Calculated properties

Task: estimate the BLYP result for WC-type TaC.
Answer: density of states within about 0.2 eV of the Fermi level 0.853 states/eV per atom and mean Fermi velocity 3.555 10⁵ m/s

Q: What does AM05 give for BaB6 in Pm-3m (+3% biaxial strain in the (111) plane)?
A: The volume is 11.4 Å³ per atom.
In experiments on unstrained BaB6 (Pm-3m), the volume is 11.11 Å³/atom (diffraction).

Task: estimate the DFT-PBEsol result for Ir.
Answer: volume 14.1 Å³ per atom
Experimentally, it has a volume of 14.15 Å³/atom (diffraction).

Task: estimate the DFT-PBE result for 2H-Si0.5Ge0.5 ((10-10)-plane biaxial strain: +0.8%).
Answer: lowest optical phonon at the zone centre (negative if imaginary) 73.73 cm⁻¹

Task: estimate the DFT-r2SCAN result for α-Bi2O3 in P21/c ((010)-plane biaxial strain: +3%).
Answer: hole mass (harmonic mean over directions) 1.223 m_e, energy relative to the unstrained cell 11.14 meV/atom and mean in-plane stress, positive in tension 3.603 GPa

Q: What does Stillinger-Weber (force field) give for Cd4ZnTe5 in Imm2 (remark: without LO-TO splitting)?
A: The highest zone-center phonon frequency is 257 cm⁻¹.

Task: estimate the DFT-r2SCAN result for Mn3Ge in P63/mmc (remark: doubtful: it includes the strain energy of another functional's geometry).
Answer: formation energy 0.05 eV per atom

Task: estimate the PBE+D3(BJ) result for InSbTe3 in P-1.
Answer: calculated band gap 0.00 eV

Q: What does PBE+D3(BJ) give for ordered SnS0.5Se1.5 in P-3m1 ((0001)-plane biaxial strain: -1.5%) (remark: doubtful)?
A: The hole mass (harmonic mean over directions) is 0.513 m_e.

Q: What does PBE0@PBE give for InGaN2 in Cm?
A: The calculated band gap is 2.30 eV.
Experiment gives In0.5Ga0.5N (alloy, wurtzite, P63mc) a band gap of 1.75 eV (film, 295 K, optical absorption).

Q: What does MACE-MPA-0 (machine-learned potential) give for CuIn2Se3Br in P1 (-1% strain applied along the [100] axis)?
A: The energy relative to the unstrained cell is 0.151 meV/atom and the uniaxial stress, positive in tension is -0.168 GPa.

Q: What does PET-OMAD-S (machine-learned potential) give for CaZn2Ga2 in P4/nmm?
A: The bulk modulus is 60 GPa.

Task: estimate the DFT-PBEsol result for ordered Ga0.5Al0.5Ni in Fm-3m.
Answer: volume 11.8 Å³ per atom

Task: estimate the HSE06@PBE result for Y2In2AlN5 in Imm2 (at p = 9 GPa).
Answer: calculated band gap 2.68 eV

Q: What does DFT-PBEsol give for Fe3PdPt3Ni5 in Pmmm?
A: The density is 12.95 g/cm³, the mean distance to the nearest neighbour is 2.515 Å, the lattice constant a is 3.688 Å, the lattice constant b is 3.702 Å, the lattice constant c is 10.83 Å and the mean distance from the Pd site to its 12 nearest neighbours is 2.698 Å.

Task: estimate the HSE06@PBE result for K2NbBiO6 in R3.
Answer: calculated smallest direct gap 2.685 eV

Task: estimate the revPBE+D3(BJ) result for In2Ga2AlAs5 in R3m (R3m-ordered, unlike-pair fraction 14%) (remark: doubtful: it includes the strain energy of another functional's geometry).
Answer: energy relative to the R3m order with 43% unlike pairs -0.949 meV/atom

Task: estimate the DFT (LDA) result for Ta2Nb3N5 in C2/m (remark: doubtful: it includes the strain energy of another functional's geometry).
Answer: formation energy -1.36 eV per atom

Q: What does rev-vdW-DF2 give for InCl in I4/mmm (fixed HgCl cell)?
A: The mean distance to the nearest neighbour is 2.597 Å and the mean distance from the In site to its 2 nearest neighbours is 2.764 Å.

Q: What does DFT (LDA) give for La2FeAl3 in R-3m?
A: The calculated band gap is 0.00 eV.

Q: What does DFT-PBEsol give for BaCuTiO4 in I4mm (at p = 4 GPa)?
A: The volume is 12.2 Å³ per atom.

Task: estimate the PBE+D3(BJ) result for AuGaBr4 in C2/m (at p = 3 GPa) (remark: doubtful).
Answer: mean distance to the nearest neighbour 2.404 Å

Q: What does GFN1-xTB (tight binding) give for 2H-WSe2 in P63/mmc (+1.6% biaxial strain in the (0001) plane)?
A: The volume is 19.4 Å³ per atom.
Experiment gives unstrained WSe2 (P63/mmc) a volume of 20.26 Å³/atom (diffraction).

Q: What does optB88-vdW give for WMo3SeTe7 in P3m1 ((0001)-plane biaxial strain: +1.5%)?
A: The calculated band gap is 0.29 eV.

Q: What does PET-MAD-S 1.6 (machine-learned potential) give for W2MoS9 in Cmmm?
A: The bulk modulus is 79 GPa.

Q: What does RPBE give for TiCo2Al in P4/mmm (-4.5% strain applied along the [001] axis)?
A: The density of states within about 0.2 eV of the Fermi level is 0.417 states/eV per atom, the mean Fermi velocity is 3.313 10⁵ m/s, the spin polarisation near the Fermi level is 51.47 % and the largest spin moment on one atom is 0.568 μB.
In experiments on unstrained TiCo2Al (Fm-3m), the ordered moment is 0.35 μB (for Co).

Q: What does r2SCAN+rVV10 give for BiPb2TaO6 in Amm2 (remark: doubtful: it relaxed to a cell whose proportions differ from the given one's by over 8%)?
A: The formation energy is -1.86 eV per atom.

Task: estimate the DFT-PBEsol result for TiVAl2 in P4/mmm.
Answer: formation energy -0.31 eV per atom

Task: estimate the Stillinger-Weber (force field) result for HgZn3S2Te2 in P3m1 (-1% biaxial strain in the (0001) plane).
Answer: energy relative to the unstrained cell 2.620 meV/atom and mean in-plane stress, positive in tension -1.679 GPa

Task: estimate the DFT-r2SCAN result for Zr2AlC MAX phase in P63/mmc (-1% strain applied along the [0001] axis).
Answer: lattice constant a 3.326 Å, lattice constant c 14.43 Å, density 5.319 g/cm³, mean distance to the nearest neighbour 2.481 Å, shortest distance from Zr to its first shell of neighbours 2.297 Å and longest distance from Zr to its first shell of neighbours 2.297 Å
As measured, unstrained Zr2AlC (P63/mmc) has a = 3.32, c = 14.56 Å and a density of 5.3 g/cm³ (theoretical density from lattice parameters).

Task: estimate the DFT-PBEsol result for Zr3Mo2WN6 in P3m1.
Answer: calculated band gap 0.00 eV

Q: What does DFT-PBE give for VNbO4 in Cmmm (+2% strain applied along the [010] axis)?
A: The net magnetic moment is 0.31 μB per atom.